DFT results

Calculations on Sc3RuC4 (space group Immm) (-3% biaxial strain in the (001) plane) with DFT (PBEsol) yield a V/N of 10.8 A^3/atom. In the lab, unstrained Sc3RuC4 (Immm) shows a volume of 11.51 Å³/atom (293 K, diffraction).